DFT results

* Ti4Fe intermetallic (space group I4/m), (110) slab, 15.0 Å thin film: MS-PBEl density of electronic states g(E) within roughly 0.2 eV on either side of the Fermi level 1.092 states/eV per atom
* Zr6Ti12O (zirconium titanium oxide) (space group R-3m), (11-20) slab, 9.0 Å thin film: HSE06 work function 3.1 eV
* InSe (indium selenide), (001) slab, thickness t ≈ 9 Å: GGA-PBEsol (remark: doubtful) work function 4.3 eV
* Y6RuIn2 intermetallic (space group P31m), substitutional Gd impurity at the Y site (14-fold site), on 1 of 18 sublattice sites: r²SCAN density of electronic states g(E) within roughly 0.4 eV on either side of the Fermi level 0.924 states/eV per atom, spin polarization near the Fermi level 3.30 %, total spin magnetic moment of the cell 8.447 Bohr magnetons, maximum spin magnetic moment on a single atom 7.036 Bohr magnetons
* D019 WIr3 (space group P63/mmc), substitutional Cu impurity at the Ir site, on 1 of 18 sublattice sites: GGA-PBEsol density of electronic states g(E) within roughly 0.4 eV on either side of the Fermi level 0.570 states/eV per atom
* A15 Cr3Ru (space group Pm-3n): r2SCAN-L density of electronic states g(E) within roughly 0.4 eV on either side of the Fermi level 1.321 states/eV per atom
* HfMnO4 (hafnium manganese oxide) (space group P2/c), (010) slab, 5.1 Å thin film: r²SCAN (remark: not the ground state) magnetization M 0.5 μB per atom
* CuAu-ordered CuInS2, substitutional Ti impurity at the In site, on 1 of 8 sublattice sites: r²SCAN substitutional energy -1.4 eV
* NbCo2Cu intermetallic (space group Fm-3m), substitutional Ag impurity at the Cu site, on 1 of 8 sublattice sites: GGA-PBEsol density of electronic states g(E) within roughly 0.4 eV on either side of the Fermi level 0.617 states/eV per atom
* stibnite (Sb2S3), substitutional Ca impurity at the Sb site (3-fold site), on 1 of 16 sublattice sites: PET-OMAD-S+D3(BJ) (machine-learned potential) substitutional energy -3.6 eV
* AgSn5 intermetallic (space group Cmmm), (010) slab, 14.7 Å thin film: MS-B86bl work function 4.1 eV
* Cu2ZnSiSe4 (space group Pmn21), substitutional As impurity at the Zn site, on 1 of 4 sublattice sites: GGA-PBEsol substitutional energy 2.6 eV
* TiIrCoGe (titanium iridium cobalt germanide) (space group I-4m2), (100) slab, 7.7 Å thin film: vdW-DF-cx calculated band gap 0.0 eV
* alpha-GeSe (space group Pnma): r2SCAN+rVV10 mean atomic volume 24 Å^3/atom [lab value: volume = 22.57 Å³/atom (diffraction)]
* Sc2Cu2Bi intermetallic (space group P4/mbm), neutral Sc vacancy, 30-site supercell, all Δμ = 0 relative to the elemental phases: r²SCAN defect formation enthalpy ΔHf 3.0 eV
* Hf2ZrS2Se4 (space group P-3m1), substitutional Nb impurity at the Zr site, on 1 of 4 sublattice sites: rVV10 calculated energy gap between occupied and unoccupied states 0.000 eV